First-principles data

tetragonal TiTaSb [I4/mmm] was studied in r2SCAN, where its calculated density equals 9.98 g/cc, its energy relative to competing phases equals 11 meV atom⁻¹, its E_coh equals 5.42 eV/atom and its total DOS at the Fermi energy equals 0.52 per eV per atom.
Within HISS, 10H-ZnS is found to have a band gap calculated with HISS of 3.93 eV and a theoretical smallest vertical gap relative to the band gap E_g, both from HISS of 0.00 eV. Experimentally, ZnS (F-43m) has a band gap of 3.7 eV (295 K, optical transmission).
Within r2SCAN+rVV10, hexagonal RbY₃Te₄ [P6₃/mmc] is found to have a calculated density of 5.49 g/cc, an energy relative to competing phases of 19 meV atom⁻¹, an E_coh of 4.58 eV/atom and a total DOS at the Fermi energy of 0.42 per eV per atom.
monoclinic Ca₅VO₆ [C2/m] was studied in Boltzmann equation in the hybrid HSE06 (remark: without scattering by spins), where its κ_L,max/κ_L,min (HSE06, 300 K) equals 1.16, its lowest principal lattice thermal conductivity κ_lat at T = 300 K with the HSE06 hybrid functional equals 14.84 W m⁻¹ K⁻¹ and its orientationally averaged κ_ph at T = 300 K from the BTE with HSE06 force constants equals 15.87 W m⁻¹ K⁻¹.
tetragonal ZnIn₂SnSb₄ [I-42m] was studied in TASK, where its TASK-calculated energy separation between the lowest direct gap and the fundamental gap equals 0.00 eV.
Within HSE06, rhombohedral RbLuO₂ [R-3m] is found to have a high-frequency dielectric constant ε_∞ of 3.36, a minimum optical phonon frequency at q = 0 of 68 cm⁻¹ and a maximum zone-center phonon frequency with LO-TO splitting of 504 cm⁻¹.
Rb2Zn5Sb4 [Cmcm] was studied in r2SCAN+rVV10, where its b-axis plasma energy ħω_p equals 0.46 eV, its plasma frequency along the c axis equals 0.56 eV and its largest principal plasma frequency equals 0.66 eV.
orthorhombic Tc₂Ge [Pnma] was studied in PBEsol, where its calculated density equals 10.62 g/cc, its energy relative to competing phases equals 159 meV atom⁻¹ and its total DOS at the Fermi energy equals 1.04 per eV per atom.
orthorhombic MnScGaS₄ [Imma] was studied in r2SCAN, where its net magnetic moment μ equals 0.00 μB per atom.
hexagonal ordered Hf₀.₂₅Ti₀.₇₅B₂ [P6/mmm] was studied in r2SCAN, where its formation enthalpy equals -1.09 eV/atom.
Within HSE06, hexagonal Ba₃CaTiWO₉ [P6₃mc] is found to have a theoretical smallest valence-to-conduction band separation at the same k-point of 4.52 eV, a calculated density of 6.13 g/cc and an energy relative to competing phases of 13 meV atom⁻¹.
hexagonal MnPdGe [P-62m] was studied in r2SCAN, where its average interband ε_2 from 800 to 2500 nm equals 27.2, its mean absorption cross section per unit volume of a small sphere in water at wavelengths from 700 to 1350 nm equals 5.558 μm² per μm³ and its mean absorption cross section per unit volume of a small sphere in water at wavelengths from 400 to 700 nm equals 16.5 μm² per μm³.